First-principles data

Pb2SeTe in P4/mmm by HSE12 → theoretical band gap 0.68 eV [measured: PbSe0.5Te0.5 (alloy, Fm-3m): band gap 0.3 eV (300 K, optical gap)]
Rb2Si3Te5 in C2/m by N12 (remark: doubtful: it includes the strain energy of another functional's geometry) → formation energy -0.19 eV/atom
Nb3Ir2 in P4/mmm, on the lattice of V3Ir2 by DFT (PBEsol) → theoretical band gap 0.00 eV [measured: unstrained Nb0.6Ir0.4 (alloy): band gap 0 eV (a metal, no gap)]
VZrS2Se2 in P-3m1, at a pressure of 1 GPa by LDA (VWN) → magnetic moment per atom 0.14 Bohr magnetons per atom
Au5Cu4Bi in P3m1 by HSE06 hybrid DFT → formation energy 0.04 eV/atom
HfZr4Se5Te5 in P3m1, [1-100] axis strained uniaxially by -1.5% by HSE06 hybrid DFT → theoretical band gap 0.00 eV
FePtPdNi5 in P4/mmm by EAM (force field) → G_Hill 49.14 GPa, Young's modulus E in the Hill approximation 134.2 GPa, single-crystal elastic constant C11 228.7 GPa, single-crystal elastic constant C12 132.7 GPa, single-crystal elastic constant C13 157.4 GPa, single-crystal elastic constant C33 165.6 GPa
AgAl4 in R-3m by DFT-LDA → theoretical band gap 0.00 eV
Ca2NbO4 in I4/mmm by DFT-LDA → formation energy -3.33 eV/atom
Li2SrGeSe4 in I-42m, at a pressure of 1.5 GPa by SCAN → conduction-band effective mass 0.38 m₀
ZrSnSe2S2 in P-4 by r2SCAN meta-GGA → lattice parameter a 5.943 angstrom, c-axis length 10.65 angstrom, crystal density 3.813 g/cm^3, average nearest-neighbor distance 2.466 angstrom, shortest S nearest-neighbour distance 2.407 angstrom, longest S bond length in the first coordination shell 2.423 angstrom
RuAs4 in C2221 by DFT (PBEsol) → G_Hill 74.94 GPa, Young's modulus E in the Hill approximation 187.0 GPa, VRH Poisson's ratio 0.248, vL (polycrystal) 5.589 km/s, polycrystalline transverse sound velocity 3.237 km/s